DFT results

SnFe10Ge (C2/m) by SevenNet-l3i5 (machine-learned potential) (remark: without LO-TO splitting) → highest optical phonon frequency at Γ 254 1/cm
AuAgMg2Se4 (Cmmm) by MACE-MPA-0 (machine-learned potential) → formation energy from the elements -0.57 eV/atom
CB4Cl6O (R3m), [0001], [11-20] shear strain component = +4.5% by HSE06+D3 → computed bandgap energy 5.38 eV
AlW3N4 (Fmm2) by DFT-r2SCAN → density of states within about 0.4 eV of the Fermi energy 0.311 states/eV per atom
PdSi (Pm-3m), at 3 GPa by DFT-r2SCAN → volume per atom 13.8 A^3/atom [measured: PdSi (Pnma) at ambient pressure: volume = 14.65 Å³/atom (diffraction)]
Pu (Fddd) by LDA+SOC (remark: doubtful: it relaxed to a cell whose proportions differ from the given one's by over 8%; without LO-TO splitting) → highest optical phonon frequency at Γ 191 1/cm
Zn2Pb4Se5Te (P-3m1) by PET-OMat-S (machine-learned potential) → lowest optical phonon frequency at Γ (imaginary shown as negative) -60.76 1/cm
Ge4SSe2Te (P4/mmm) by DFT-PBEsol (remark: without LO-TO splitting) → highest optical phonon frequency at Γ 187 1/cm